{"compound": "lead selenide (PbSe)", "space_group": "P4/nmm", "method": "DFT-LDA", "lowest optical phonon at the zone centre (negative if imaginary) [cm⁻¹]": 47.93}
{"compound": "GaInNAs", "space_group": "R3m", "system": "-1% biaxial strain in the (0001) plane", "method": "DFT (PBEsol)", "remark": "without LO-TO splitting", "highest zone-center phonon frequency [cm⁻¹]": 555}
{"compound": "Sc2SbAsSe6", "space_group": "Pm", "method": "hybrid DFT (HSE06)", "mean electron effective mass [electron masses]": 0.76}
{"compound": "GaCuRhCa2", "space_group": "Imm2", "system": "at 1.5 GPa", "method": "r2SCAN+SOC", "density of states within about 0.2 eV of the Fermi level [states/eV per atom]": 0.474}
{"compound": "Sn4Ca2Se5S", "space_group": "Cmmm", "method": "hybrid DFT (HSE06)", "volume [Å³ per atom]": 26.6}
{"compound": "rhombohedral bismuth", "system": "-1.5% uniaxial strain along [1-100]", "method": "BEEF-vdW", "calculated band gap [eV]": 0.00, "experiment": "unstrained Bi (R-3m): smallest direct gap = 0.01 eV (semimetal, gap at L point, approximate)"}
{"compound": "Sn2S3Se", "space_group": "P-3m1", "method": "rVV10", "volume [Å³ per atom]": 24.5}
{"compound": "MgCu2SiO4", "space_group": "C2/m", "method": "vdW-DF", "remark": "doubtful", "hole mass (harmonic mean over directions) [m_e]": 2.447}
{"compound": "In3AgRh2", "space_group": "P4/mmm", "method": "DFT (r2SCAN)", "resistivity at 300 K [μΩ cm]": 16.1}
{"compound": "W3NbTa2", "space_group": "Cmmm", "method": "PBEsol+DMFT", "largest lasting moment of a d shell in the paramagnet [μB]": 0.061, "largest instantaneous moment of a d shell [μB]": 1.711, "mass enhancement of the quasiparticles": 1.016}
{"compound": "AgNCO", "space_group": "P21/m", "system": "+2% biaxial strain in the (001) plane, other dimensions held", "method": "r2SCAN+D3(BJ)", "remark": "without LO-TO splitting", "highest zone-center phonon frequency [cm⁻¹]": 2235, "experiment": "unstrained AgNCO (P21/m): highest zone-centre phonon = 2152 cm⁻¹ (powder, FT-IR absorption)"}
{"compound": "Sc2ZnO", "space_group": "R3m", "method": "DFT-LDA", "remark": "doubtful: it includes the strain energy of another functional's geometry", "formation energy [eV per atom]": -1.75}
{"compound": "IrRuSc2", "space_group": "Fm-3m", "system": "on the lattice of Sc2RuCo", "method": "DFT (r2SCAN)", "density of states within about 0.2 eV of the Fermi level [states/eV per atom]": 0.399, "mean Fermi velocity [10⁵ m/s]": 8.285}
{"compound": "InScNa2I4Br2", "space_group": "P-1", "method": "DFT-LDA", "volume [Å³ per atom]": 34.0}
{"compound": "cuprous aluminum tetrachloride (CuAlCl4)", "space_group": "I-4", "method": "DFT (r2SCAN)", "volume [Å³ per atom]": 24.6, "experiment": "CuAlCl4 (Pna21): volume = 25.06 Å³/atom (293 K, diffraction)"}
{"compound": "SnGe2Sb2Te6", "space_group": "R3m", "system": "at 4 GPa", "method": "r2SCAN+rVV10", "lowest optical phonon at the zone centre (negative if imaginary) [cm⁻¹]": 34.25}